Simulation summary

cubic dimagnesium silicide, -1.6% uniaxial strain along [111] by PBE → cell volume per atom 21.6 A^3/atom [experimental value: unstrained Mg2Si (Fm-3m): volume = 21.34 Å³/atom (diffraction)]